Calculated properties

Mo3ReS8 in P-6m2, hexagonal, -3% uniaxial strain along [1-100]
functional: GFN1-xTB (tight binding)
remark: doubtful: it relaxed to a cell whose proportions differ from the given one's by over 8%
volume: 17 Å³ per atom

BeHg$_{3}$S$_{3}$Te in Pmm2, no. 25
functional: MACE-MPA-0 (machine-learned potential)
volume: 22 Å³ per atom

EuAu$_{2}$Al$_{2}$ in P4/nmm, no. 129
functional: PBE+U
volume: 21 Å³ per atom

w-BN in P63mc, +0.8% biaxial strain in the (11-20) plane
functional: PBE
volume: 6 Å³ per atom
measured: unstrained BN (F-43m): volume = 5.91 Å³/atom (diffraction)